DFT results

When RuCo8 (space group I4/mmm) (on the lattice of RuIr8) is calculated with PBEsol, the total magnetic moment per atom is 1.84 μ_B/atom.
When C6H18Cr2N12 (space group R-3) (+1.6% uniaxial strain along [1-100]) is calculated with HSE06, the total magnetic moment per atom is 0.16 μ_B/atom.
We ran HSE06 on Cr2Te3 (chromium(III) telluride) (space group R-3) (on the lattice of Ti2Te3) and found that its total magnetic moment per atom is 1.21 μ_B/atom. Measurements on unstrained Cr2Te3 (P-31c) find a net moment of 0.8 μB/atom (from magnetisation measurements).
When Rb2FeF5 (space group P4/mmm) is calculated with TASK, the total magnetic moment per atom is 0.00 μ_B/atom.
When Sr2Rh4NiP3 (space group P-4m2) is calculated with PBEsol, the total magnetic moment per atom is 0.04 μ_B/atom.
We ran PBEsol+SOC on Ti2Mn2VFeAl2 (space group P-4m2) (remark: doubtful) and found that its total magnetic moment per atom is 0.65 μ_B/atom.
We ran HLE17 on VFeIrNi (space group Pmmm) (+1% biaxial strain in the (001) plane) (remark: doubtful) and found that its total magnetic moment per atom is 0.32 μ_B/atom.
When Ca2NdRuO6 (space group Fm-3m) (on the lattice of Ba2NdRuO6) is calculated with PBEsol (remark: doubtful), the total magnetic moment per atom is 0.04 μ_B/atom.
We ran HSE06 on UAs (uranium arsenide) (space group P63/mmc) (started as wurtzite) and found that its total magnetic moment per atom is 1.50 μ_B/atom.
When Fe3Pt (space group Pm-3n) (spins parallel) is calculated with r2SCAN, the total magnetic moment per atom is 2.31 μ_B/atom. Experimentally, Fe0.75Pt0.25 (Pm-3m) has a saturation moment per atom of 2.15 μB.
When Ni4Pt5Cu (space group P4/mmm) is calculated with HSE06, the total magnetic moment per atom is 0.60 μ_B/atom.
We ran LDA on MgVF6 (space group I4/mmm) and found that its total magnetic moment per atom is 0.12 μ_B/atom.
When WRhCoCu (space group F-43m) (on the lattice of NbRhCoCu) is calculated with PBEsol, the total magnetic moment per atom is 0.20 μ_B/atom.
We ran MGGAC on Ta2Cr2AlC3 (space group P63/mmc) and found that its total magnetic moment per atom is 0.39 μ_B/atom.
We ran LDA on Sr2OsBiO6 (space group R-3) (on the lattice of Ba2OsBiO6) and found that its total magnetic moment per atom is 0.29 μ_B/atom.
When V3Nb3Ge2Si (space group P-62m) (at 5 GPa) is calculated with OFR2, the total magnetic moment per atom is 0.39 μ_B/atom.
We ran PBEsol on Co4FePtNi12 (space group P-1) and found that its total magnetic moment per atom is 0.97 μ_B/atom.
When MnRuNi2Al4 (space group P4/mmm) is calculated with AM05, the total magnetic moment per atom is 0.27 μ_B/atom.
When MoFe2Pt3 (space group P4/mmm) is calculated with PBEsol+SOC, the total magnetic moment per atom is 1.08 μ_B/atom.
When Rh2MnIn (space group P4/mmm) (spins up-up-down) is calculated with PBEsol, the total magnetic moment per atom is 0.38 μ_B/atom.
We ran LDA on Fe3Co4Pd (space group Pm) and found that its total magnetic moment per atom is 1.85 μ_B/atom.
We ran PBEsol on Co3Pt2 (space group P-3m1) and found that its total magnetic moment per atom is 1.08 μ_B/atom.
When Cs4CrSe4 (space group I-42m) is calculated with MS2, the total magnetic moment per atom is 0.22 μ_B/atom.
When MnAl (manganese aluminum) (space group P4/mmm) (-2.25% uniaxial strain along [001]) is calculated with PBEsol+SOC, the total magnetic moment per atom is 1.12 μ_B/atom.
We ran r2SCAN on MnCd2 (space group P4/mmm) (remark: not the ground state) and found that its total magnetic moment per atom is 1.25 μ_B/atom.
We ran PBEsol on Mn2GeSe4 (space group I-42m) (-2.4% uniaxial strain along [001]) and found that its total magnetic moment per atom is 0.00 μ_B/atom.
We ran r2SCAN on Ru3Cu2Co7 (space group P3m1) (on the lattice of Ru3Al2Co7) and found that its total magnetic moment per atom is 1.02 μ_B/atom.
We ran HSE06 on Co2Ag3Al3 (space group P4/mmm) (at 10 GPa) and found that its total magnetic moment per atom is 0.33 μ_B/atom.
We ran BLYP on In2VF6 (space group C2/m) (spins alternating (001) planes) and found that its total magnetic moment per atom is 0.00 μ_B/atom.
We ran TM on MnB4 (manganese tetraboride) (space group Immm) and found that its total magnetic moment per atom is 0.12 μ_B/atom.
When MoCrSb4 (space group Cm) (-1.2% biaxial strain in the (001) plane) is calculated with PBEsol, the total magnetic moment per atom is 0.00 μ_B/atom.
When USn (space group R-3m) is calculated with r2SCAN, the total magnetic moment per atom is 1.15 μ_B/atom.